Calculated properties

When orthorhombic RuB$_2$ is calculated with r2SCAN meta-GGA, the cell length a is 2.870 angstrom, the lattice parameter b is 4.646 angstrom, the c-axis length is 4.040 angstrom, the mass per unit volume is 7.564 g/cm3, the average nearest-neighbour interatomic distance is 1.933 angstrom and the average distance from B to its 3 nearest neighbors is 1.862 angstrom. In the lab, RuB2 (Pmmn) shows a = 2.866 Å (powder XRD, on the paper's own axes) and a density of 7.567 g/cm³ (X-ray).
When ordered K₀.₅Na₀.₅CdSb (P3̄m1, No. 164) is calculated with r2SCAN meta-GGA, the cell length a is 4.833 angstrom, the c-axis length is 8.961 angstrom, the mass per unit volume is 4.860 g/cm3, the average nearest-neighbour interatomic distance is 3.039 angstrom and the average distance from Sb to its 3 nearest neighbors is 2.840 angstrom.